At the r2SCAN level, tetragonal AgAlSnSe₄ [I4̄, #82] shows a lattice thermal conductivity along the a axis at 300 K from the Boltzmann transport equation with r2SCAN of 1.96 W m-1 K-1, a κph(300 K) parallel to b from the Peierls–Boltzmann equation at the r²SCAN level of 1.96 W m-1 K-1, a r2SCAN BTE lattice thermal conductivity along c at 300 K of 2.13 W m-1 K-1, a phonon mean free path at 50% cumulative lattice thermal conductivity at 300 K (BTE, r2SCAN) of 72.2 nm, an average LTC at 300 K excluding isotope scattering, from r2SCAN Boltzmann transport calculations of 2.03 W m-1 K-1 and a r2SCAN BTE 4ph share of heat-carrying phonon scattering at T = 300 K of 19.4 %.

At the r2SCAN level, monoclinic Li₅NbO₅ [C2/m, #12] shows a lattice thermal conductivity along the a axis at 300 K from the Boltzmann transport equation with r2SCAN of 2.57 W m-1 K-1, a κph(300 K) parallel to b from the Peierls–Boltzmann equation at the r²SCAN level of 6.38 W m-1 K-1, a r2SCAN BTE lattice thermal conductivity along c at 300 K of 2.86 W m-1 K-1, a phonon mean free path at 50% cumulative lattice thermal conductivity at 300 K (BTE, r2SCAN) of 7.4 nm, an average LTC at 300 K excluding isotope scattering, from r2SCAN Boltzmann transport calculations of 3.96 W m-1 K-1 and a r2SCAN BTE 4ph share of heat-carrying phonon scattering at T = 300 K of 18.6 %.

At the r²SCAN+rVV10 level, orthorhombic La₃InTe₆ [Cmc2₁, #36] shows a lattice thermal conductivity along the a axis at 300 K from the Boltzmann transport equation with r2SCAN of 1.62 W m-1 K-1, a κph(300 K) parallel to b from the Peierls–Boltzmann equation at the r²SCAN level of 1.36 W m-1 K-1, a r2SCAN BTE lattice thermal conductivity along c at 300 K of 1.51 W m-1 K-1, a phonon mean free path at 50% cumulative lattice thermal conductivity at 300 K (BTE, r2SCAN) of 64.5 nm, an average LTC at 300 K excluding isotope scattering, from r2SCAN Boltzmann transport calculations of 1.51 W m-1 K-1 and a r2SCAN BTE 4ph share of heat-carrying phonon scattering at T = 300 K of 5.6 %.

At the r2SCAN level, NaInSi₂O₆ clinopyroxene shows a lattice thermal conductivity along the a axis at 300 K from the Boltzmann transport equation with r2SCAN of 3.80 W m-1 K-1, a κph(300 K) parallel to b from the Peierls–Boltzmann equation at the r²SCAN level of 3.29 W m-1 K-1, a r2SCAN BTE lattice thermal conductivity along c at 300 K of 6.43 W m-1 K-1, a phonon mean free path at 50% cumulative lattice thermal conductivity at 300 K (BTE, r2SCAN) of 15.0 nm, an average LTC at 300 K excluding isotope scattering, from r2SCAN Boltzmann transport calculations of 4.51 W m-1 K-1 and a r2SCAN BTE 4ph share of heat-carrying phonon scattering at T = 300 K of 13.9 %.

At the r2SCAN level, orthorhombic SrCaGe [Pnma, #62] shows a lattice thermal conductivity along the a axis at 300 K from the Boltzmann transport equation with r2SCAN of 1.71 W m-1 K-1, a κph(300 K) parallel to b from the Peierls–Boltzmann equation at the r²SCAN level of 1.90 W m-1 K-1, a r2SCAN BTE lattice thermal conductivity along c at 300 K of 1.89 W m-1 K-1, a phonon mean free path at 50% cumulative lattice thermal conductivity at 300 K (BTE, r2SCAN) of 17.8 nm, an average LTC at 300 K excluding isotope scattering, from r2SCAN Boltzmann transport calculations of 1.86 W m-1 K-1 and a r2SCAN BTE 4ph share of heat-carrying phonon scattering at T = 300 K of 10.0 %.

At the r²SCAN+rVV10 level, orthorhombic BaCaMgAs₂ [Cmc2₁, #36] shows a lattice thermal conductivity along the a axis at 300 K from the Boltzmann transport equation with r2SCAN of 2.95 W m-1 K-1, a κph(300 K) parallel to b from the Peierls–Boltzmann equation at the r²SCAN level of 1.86 W m-1 K-1, a r2SCAN BTE lattice thermal conductivity along c at 300 K of 2.09 W m-1 K-1, a phonon mean free path at 50% cumulative lattice thermal conductivity at 300 K (BTE, r2SCAN) of 30.1 nm, an average LTC at 300 K excluding isotope scattering, from r2SCAN Boltzmann transport calculations of 2.32 W m-1 K-1 and a r2SCAN BTE 4ph share of heat-carrying phonon scattering at T = 300 K of 6.4 %.

According to r2SCAN, monoclinic HfMoSb₄ [Cm, #8] (remark: without scattering by electrons) has a lattice thermal conductivity along the a axis at 300 K from the Boltzmann transport equation with r2SCAN of 7.52 W m-1 K-1, a κph(300 K) parallel to b from the Peierls–Boltzmann equation at the r²SCAN level of 6.84 W m-1 K-1, a r2SCAN BTE lattice thermal conductivity along c at 300 K of 7.86 W m-1 K-1, an average LTC at 300 K excluding isotope scattering, from r2SCAN Boltzmann transport calculations of 7.48 W m-1 K-1 and a lattice thermal conductivity along the most conductive direction at 300 K (r2SCAN) of 7.87 W m-1 K-1.

At the r2SCAN level, triclinic BaSiO₃ [P1̄, #2] shows a lattice thermal conductivity along the a axis at 300 K from the Boltzmann transport equation with r2SCAN of 1.11 W m-1 K-1, a κph(300 K) parallel to b from the Peierls–Boltzmann equation at the r²SCAN level of 1.15 W m-1 K-1, a r2SCAN BTE lattice thermal conductivity along c at 300 K of 1.05 W m-1 K-1, a phonon mean free path at 50% cumulative lattice thermal conductivity at 300 K (BTE, r2SCAN) of 11.2 nm, an average LTC at 300 K excluding isotope scattering, from r2SCAN Boltzmann transport calculations of 1.16 W m-1 K-1 and a r2SCAN BTE 4ph share of heat-carrying phonon scattering at T = 300 K of 9.9 %.

According to r2SCAN, triclinic CaZn₂(PO₄)₂ [P1̄, #2] has a lattice thermal conductivity along the a axis at 300 K from the Boltzmann transport equation with r2SCAN of 2.56 W m-1 K-1, a κph(300 K) parallel to b from the Peierls–Boltzmann equation at the r²SCAN level of 1.97 W m-1 K-1, a r2SCAN BTE lattice thermal conductivity along c at 300 K of 2.09 W m-1 K-1, a phonon mean free path at 50% cumulative lattice thermal conductivity at 300 K (BTE, r2SCAN) of 33.0 nm, an average LTC at 300 K excluding isotope scattering, from r2SCAN Boltzmann transport calculations of 2.15 W m-1 K-1 and a r2SCAN BTE 4ph share of heat-carrying phonon scattering at T = 300 K of 19.7 %.

According to r²SCAN+rVV10, monoclinic Sb₂Se₃ [P2₁/c, #14] has a lattice thermal conductivity along the a axis at 300 K from the Boltzmann transport equation with r2SCAN of 1.28 W m-1 K-1, a κph(300 K) parallel to b from the Peierls–Boltzmann equation at the r²SCAN level of 0.60 W m-1 K-1, a r2SCAN BTE lattice thermal conductivity along c at 300 K of 1.73 W m-1 K-1, a phonon mean free path at 50% cumulative lattice thermal conductivity at 300 K (BTE, r2SCAN) of 21.1 nm, an average LTC at 300 K excluding isotope scattering, from r2SCAN Boltzmann transport calculations of 1.22 W m-1 K-1 and a r2SCAN BTE 4ph share of heat-carrying phonon scattering at T = 300 K of 8.8 %. Experiment gives Sb2Se3 (Pnma) a thermal conductivity of 1 W/(m K) (300 K).

According to r2SCAN, orthorhombic LiZnAsO₄ [Imma, #74] has a lattice thermal conductivity along the a axis at 300 K from the Boltzmann transport equation with r2SCAN of 6.94 W m-1 K-1, a κph(300 K) parallel to b from the Peierls–Boltzmann equation at the r²SCAN level of 10.23 W m-1 K-1, a r2SCAN BTE lattice thermal conductivity along c at 300 K of 6.95 W m-1 K-1, a phonon mean free path at 50% cumulative lattice thermal conductivity at 300 K (BTE, r2SCAN) of 37.1 nm, an average LTC at 300 K excluding isotope scattering, from r2SCAN Boltzmann transport calculations of 8.16 W m-1 K-1 and a r2SCAN BTE 4ph share of heat-carrying phonon scattering at T = 300 K of 5.8 %.

According to r²SCAN+rVV10, chalcopyrite AgInTe₂ has a lattice thermal conductivity along the a axis at 300 K from the Boltzmann transport equation with r2SCAN of 1.53 W m-1 K-1, a κph(300 K) parallel to b from the Peierls–Boltzmann equation at the r²SCAN level of 1.53 W m-1 K-1, a r2SCAN BTE lattice thermal conductivity along c at 300 K of 1.69 W m-1 K-1, a phonon mean free path at 50% cumulative lattice thermal conductivity at 300 K (BTE, r2SCAN) of 89.1 nm, an average LTC at 300 K excluding isotope scattering, from r2SCAN Boltzmann transport calculations of 1.59 W m-1 K-1 and a r2SCAN BTE 4ph share of heat-carrying phonon scattering at T = 300 K of 34.8 %. Experimentally, it has a thermal conductivity of 1.55 W/(m K) (chalcopyrite) and a thermal conductivity of 0.015 W/(cm K) (chalcopyrite).

According to r2SCAN, tetragonal HgThV₂O₈ [I4̄m2, #119] has a lattice thermal conductivity along the a axis at 300 K from the Boltzmann transport equation with r2SCAN of 1.68 W m-1 K-1, a κph(300 K) parallel to b from the Peierls–Boltzmann equation at the r²SCAN level of 1.68 W m-1 K-1, a r2SCAN BTE lattice thermal conductivity along c at 300 K of 1.76 W m-1 K-1, a phonon mean free path at 50% cumulative lattice thermal conductivity at 300 K (BTE, r2SCAN) of 4.6 nm, an average LTC at 300 K excluding isotope scattering, from r2SCAN Boltzmann transport calculations of 1.71 W m-1 K-1 and a r2SCAN BTE 4ph share of heat-carrying phonon scattering at T = 300 K of 22.0 %.

According to r²SCAN+rVV10, trigonal Ge₃TeSe₂ [P3m1, #156] has a lattice thermal conductivity along the a axis at 300 K from the Boltzmann transport equation with r2SCAN of 2.55 W m-1 K-1, a κph(300 K) parallel to b from the Peierls–Boltzmann equation at the r²SCAN level of 2.55 W m-1 K-1, a r2SCAN BTE lattice thermal conductivity along c at 300 K of 1.23 W m-1 K-1, a phonon mean free path at 50% cumulative lattice thermal conductivity at 300 K (BTE, r2SCAN) of 7.8 nm, an average LTC at 300 K excluding isotope scattering, from r2SCAN Boltzmann transport calculations of 2.14 W m-1 K-1 and a r2SCAN BTE 4ph share of heat-carrying phonon scattering at T = 300 K of 10.3 %.

According to r2SCAN, Rb3MnO3 [P21/c] (remark: without scattering by spins) has a lattice thermal conductivity along the a axis at 300 K from the Boltzmann transport equation with r2SCAN of 1.00 W m-1 K-1, a κph(300 K) parallel to b from the Peierls–Boltzmann equation at the r²SCAN level of 0.84 W m-1 K-1, a r2SCAN BTE lattice thermal conductivity along c at 300 K of 1.20 W m-1 K-1, an average LTC at 300 K excluding isotope scattering, from r2SCAN Boltzmann transport calculations of 1.03 W m-1 K-1 and a LTC in the direction of easiest heat flow at 300 K from the phonon Boltzmann equation at the r2SCAN level of 1.32 W m-1 K-1.

According to r2SCAN, CrVO4-type InVO₄ has a lattice thermal conductivity along the a axis at 300 K from the Boltzmann transport equation with r2SCAN of 14.84 W m-1 K-1, a κph(300 K) parallel to b from the Peierls–Boltzmann equation at the r²SCAN level of 9.22 W m-1 K-1, a r2SCAN BTE lattice thermal conductivity along c at 300 K of 11.37 W m-1 K-1, a phonon mean free path at 50% cumulative lattice thermal conductivity at 300 K (BTE, r2SCAN) of 79.5 nm, an average LTC at 300 K excluding isotope scattering, from r2SCAN Boltzmann transport calculations of 11.82 W m-1 K-1 and a r2SCAN BTE 4ph share of heat-carrying phonon scattering at T = 300 K of 7.0 %.

At the r²SCAN+rVV10 level, tetragonal Cd₂SnGeAs₄ [I4̄, #82] (remark: without scattering by electrons) shows a lattice thermal conductivity along the a axis at 300 K from the Boltzmann transport equation with r2SCAN of 7.05 W m-1 K-1, a κph(300 K) parallel to b from the Peierls–Boltzmann equation at the r²SCAN level of 7.05 W m-1 K-1, a r2SCAN BTE lattice thermal conductivity along c at 300 K of 6.76 W m-1 K-1, an average LTC at 300 K excluding isotope scattering, from r2SCAN Boltzmann transport calculations of 7.03 W m-1 K-1 and a LTC in the direction of easiest heat flow at 300 K from the phonon Boltzmann equation at the r2SCAN level of 7.05 W m-1 K-1.

According to r2SCAN, tetragonal scheelite BiVO4 [I41/a] has a lattice thermal conductivity along the a axis at 300 K from the Boltzmann transport equation with r2SCAN of 1.77 W m-1 K-1, a κph(300 K) parallel to b from the Peierls–Boltzmann equation at the r²SCAN level of 1.77 W m-1 K-1, a r2SCAN BTE lattice thermal conductivity along c at 300 K of 1.35 W m-1 K-1, a phonon mean free path at 50% cumulative lattice thermal conductivity at 300 K (BTE, r2SCAN) of 0.9 nm, an average LTC at 300 K excluding isotope scattering, from r2SCAN Boltzmann transport calculations of 1.63 W m-1 K-1 and a r2SCAN BTE 4ph share of heat-carrying phonon scattering at T = 300 K of 21.8 %. As measured, BiVO4 (C2/c) has a thermal conductivity of 1.74 W/(m K) (polycrystal, 96% dense, 295 K, laser flash diffusivity with DSC heat capacity).

At the r2SCAN level, CuPt-ordered GaAs₀.₅P₀.₅ [R3m, #160] shows a lattice thermal conductivity along the a axis at 300 K from the Boltzmann transport equation with r2SCAN of 43.32 W m-1 K-1, a κph(300 K) parallel to b from the Peierls–Boltzmann equation at the r²SCAN level of 43.32 W m-1 K-1, a r2SCAN BTE lattice thermal conductivity along c at 300 K of 39.36 W m-1 K-1, a phonon mean free path at 50% cumulative lattice thermal conductivity at 300 K (BTE, r2SCAN) of 341.9 nm, an average LTC at 300 K excluding isotope scattering, from r2SCAN Boltzmann transport calculations of 43.20 W m-1 K-1 and a r2SCAN BTE 4ph share of heat-carrying phonon scattering at T = 300 K of 8.1 %. Measurements on GaAs0.5P0.5 (alloy, F-43m) find a thermal conductivity of 0.14 W/(cm K) (polycrystal, 273 K, Te-, Se- or Si-doped, n = 2-4e18 cm-3).

According to r2SCAN, monoclinic Ba₂W₂N₅ [C2/m, #12] (remark: without scattering by spins) has a lattice thermal conductivity along the a axis at 300 K from the Boltzmann transport equation with r2SCAN of 2.29 W m-1 K-1, a κph(300 K) parallel to b from the Peierls–Boltzmann equation at the r²SCAN level of 2.78 W m-1 K-1, a r2SCAN BTE lattice thermal conductivity along c at 300 K of 2.04 W m-1 K-1, an average LTC at 300 K excluding isotope scattering, from r2SCAN Boltzmann transport calculations of 2.36 W m-1 K-1 and a LTC in the direction of easiest heat flow at 300 K from the phonon Boltzmann equation at the r2SCAN level of 2.78 W m-1 K-1.

At the r²SCAN+rVV10 level, Sm6Ge3Se14 [P3] shows a lattice thermal conductivity along the a axis at 300 K from the Boltzmann transport equation with r2SCAN of 1.14 W m-1 K-1, a κph(300 K) parallel to b from the Peierls–Boltzmann equation at the r²SCAN level of 1.14 W m-1 K-1, a r2SCAN BTE lattice thermal conductivity along c at 300 K of 1.27 W m-1 K-1, a phonon mean free path at 50% cumulative lattice thermal conductivity at 300 K (BTE, r2SCAN) of 36.2 nm, an average LTC at 300 K excluding isotope scattering, from r2SCAN Boltzmann transport calculations of 1.20 W m-1 K-1 and a r2SCAN BTE 4ph share of heat-carrying phonon scattering at T = 300 K of 6.5 %.

At the r2SCAN level, monoclinic Bi₄ZnO₉ [P2/c, #13] shows a lattice thermal conductivity along the a axis at 300 K from the Boltzmann transport equation with r2SCAN of 1.54 W m-1 K-1, a κph(300 K) parallel to b from the Peierls–Boltzmann equation at the r²SCAN level of 1.54 W m-1 K-1, a r2SCAN BTE lattice thermal conductivity along c at 300 K of 1.74 W m-1 K-1, a phonon mean free path at 50% cumulative lattice thermal conductivity at 300 K (BTE, r2SCAN) of 13.2 nm, an average LTC at 300 K excluding isotope scattering, from r2SCAN Boltzmann transport calculations of 1.60 W m-1 K-1 and a r2SCAN BTE 4ph share of heat-carrying phonon scattering at T = 300 K of 9.2 %.

At the r2SCAN level, monoclinic TaON [C2/m, #12] shows a lattice thermal conductivity along the a axis at 300 K from the Boltzmann transport equation with r2SCAN of 6.73 W m-1 K-1, a κph(300 K) parallel to b from the Peierls–Boltzmann equation at the r²SCAN level of 12.30 W m-1 K-1, a r2SCAN BTE lattice thermal conductivity along c at 300 K of 6.79 W m-1 K-1, a phonon mean free path at 50% cumulative lattice thermal conductivity at 300 K (BTE, r2SCAN) of 44.6 nm, an average LTC at 300 K excluding isotope scattering, from r2SCAN Boltzmann transport calculations of 8.63 W m-1 K-1 and a r2SCAN BTE 4ph share of heat-carrying phonon scattering at T = 300 K of 7.0 %.

According to r2SCAN, AlSiP [R3m] has a lattice thermal conductivity along the a axis at 300 K from the Boltzmann transport equation with r2SCAN of 90.15 W m-1 K-1, a κph(300 K) parallel to b from the Peierls–Boltzmann equation at the r²SCAN level of 90.15 W m-1 K-1, a r2SCAN BTE lattice thermal conductivity along c at 300 K of 68.78 W m-1 K-1, a phonon mean free path at 50% cumulative lattice thermal conductivity at 300 K (BTE, r2SCAN) of 225.3 nm, an average LTC at 300 K excluding isotope scattering, from r2SCAN Boltzmann transport calculations of 84.32 W m-1 K-1 and a r2SCAN BTE 4ph share of heat-carrying phonon scattering at T = 300 K of 7.4 %.

According to r2SCAN, double perovskite Ba₂ScNbO₆ has a lattice thermal conductivity along the a axis at 300 K from the Boltzmann transport equation with r2SCAN of 6.93 W m-1 K-1, a κph(300 K) parallel to b from the Peierls–Boltzmann equation at the r²SCAN level of 6.93 W m-1 K-1, a r2SCAN BTE lattice thermal conductivity along c at 300 K of 6.93 W m-1 K-1, a phonon mean free path at 50% cumulative lattice thermal conductivity at 300 K (BTE, r2SCAN) of 14.1 nm, an average LTC at 300 K excluding isotope scattering, from r2SCAN Boltzmann transport calculations of 6.95 W m-1 K-1 and a r2SCAN BTE 4ph share of heat-carrying phonon scattering at T = 300 K of 8.4 %.

At the r2SCAN level, monoclinic Cu₂ZnSiTe₂S₂ [C2, #5] shows a lattice thermal conductivity along the a axis at 300 K from the Boltzmann transport equation with r2SCAN of 5.58 W m-1 K-1, a κph(300 K) parallel to b from the Peierls–Boltzmann equation at the r²SCAN level of 5.75 W m-1 K-1, a r2SCAN BTE lattice thermal conductivity along c at 300 K of 5.88 W m-1 K-1, a phonon mean free path at 50% cumulative lattice thermal conductivity at 300 K (BTE, r2SCAN) of 113.5 nm, an average LTC at 300 K excluding isotope scattering, from r2SCAN Boltzmann transport calculations of 5.84 W m-1 K-1 and a r2SCAN BTE 4ph share of heat-carrying phonon scattering at T = 300 K of 12.1 %.

According to r2SCAN, tetragonal Cu₂InAlS₄ [I4̄, #82] has a lattice thermal conductivity along the a axis at 300 K from the Boltzmann transport equation with r2SCAN of 6.49 W m-1 K-1, a κph(300 K) parallel to b from the Peierls–Boltzmann equation at the r²SCAN level of 6.49 W m-1 K-1, a r2SCAN BTE lattice thermal conductivity along c at 300 K of 5.88 W m-1 K-1, a phonon mean free path at 50% cumulative lattice thermal conductivity at 300 K (BTE, r2SCAN) of 170.5 nm, an average LTC at 300 K excluding isotope scattering, from r2SCAN Boltzmann transport calculations of 6.31 W m-1 K-1 and a r2SCAN BTE 4ph share of heat-carrying phonon scattering at T = 300 K of 15.3 %.

At the r2SCAN level, GaTiO3 [P-3] shows a lattice thermal conductivity along the a axis at 300 K from the Boltzmann transport equation with r2SCAN of 15.09 W m-1 K-1, a κph(300 K) parallel to b from the Peierls–Boltzmann equation at the r²SCAN level of 15.09 W m-1 K-1, a r2SCAN BTE lattice thermal conductivity along c at 300 K of 11.34 W m-1 K-1, a phonon mean free path at 50% cumulative lattice thermal conductivity at 300 K (BTE, r2SCAN) of 184.2 nm, an average LTC at 300 K excluding isotope scattering, from r2SCAN Boltzmann transport calculations of 13.90 W m-1 K-1 and a r2SCAN BTE 4ph share of heat-carrying phonon scattering at T = 300 K of 9.2 %.

At the r2SCAN level, tetragonal Ga₂SiSe [I4̄2d, #122] shows a lattice thermal conductivity along the a axis at 300 K from the Boltzmann transport equation with r2SCAN of 11.83 W m-1 K-1, a κph(300 K) parallel to b from the Peierls–Boltzmann equation at the r²SCAN level of 11.83 W m-1 K-1, a r2SCAN BTE lattice thermal conductivity along c at 300 K of 10.74 W m-1 K-1, a phonon mean free path at 50% cumulative lattice thermal conductivity at 300 K (BTE, r2SCAN) of 114.7 nm, an average LTC at 300 K excluding isotope scattering, from r2SCAN Boltzmann transport calculations of 11.75 W m-1 K-1 and a r2SCAN BTE 4ph share of heat-carrying phonon scattering at T = 300 K of 9.2 %.

According to r2SCAN, stannite Cu₂BeSnS₄ has a lattice thermal conductivity along the a axis at 300 K from the Boltzmann transport equation with r2SCAN of 7.31 W m-1 K-1, a κph(300 K) parallel to b from the Peierls–Boltzmann equation at the r²SCAN level of 7.31 W m-1 K-1, a r2SCAN BTE lattice thermal conductivity along c at 300 K of 6.87 W m-1 K-1, a phonon mean free path at 50% cumulative lattice thermal conductivity at 300 K (BTE, r2SCAN) of 128.6 nm, an average LTC at 300 K excluding isotope scattering, from r2SCAN Boltzmann transport calculations of 7.25 W m-1 K-1 and a r2SCAN BTE 4ph share of heat-carrying phonon scattering at T = 300 K of 12.5 %.

According to r2SCAN, Sr2LuRuO6 [P21/c] (remark: without scattering by spins) has a lattice thermal conductivity along the a axis at 300 K from the Boltzmann transport equation with r2SCAN of 3.32 W m-1 K-1, a κph(300 K) parallel to b from the Peierls–Boltzmann equation at the r²SCAN level of 3.24 W m-1 K-1, a r2SCAN BTE lattice thermal conductivity along c at 300 K of 3.43 W m-1 K-1, an average LTC at 300 K excluding isotope scattering, from r2SCAN Boltzmann transport calculations of 3.38 W m-1 K-1 and a LTC in the direction of easiest heat flow at 300 K from the phonon Boltzmann equation at the r2SCAN level of 3.57 W m-1 K-1.

According to r²SCAN+rVV10, BiSe2 [C2/m] has a lattice thermal conductivity along the a axis at 300 K from the Boltzmann transport equation with r2SCAN of 1.13 W m-1 K-1, a κph(300 K) parallel to b from the Peierls–Boltzmann equation at the r²SCAN level of 1.99 W m-1 K-1, a r2SCAN BTE lattice thermal conductivity along c at 300 K of 0.80 W m-1 K-1, a phonon mean free path at 50% cumulative lattice thermal conductivity at 300 K (BTE, r2SCAN) of 17.0 nm, an average LTC at 300 K excluding isotope scattering, from r2SCAN Boltzmann transport calculations of 1.21 W m-1 K-1 and a r2SCAN BTE 4ph share of heat-carrying phonon scattering at T = 300 K of 10.6 %.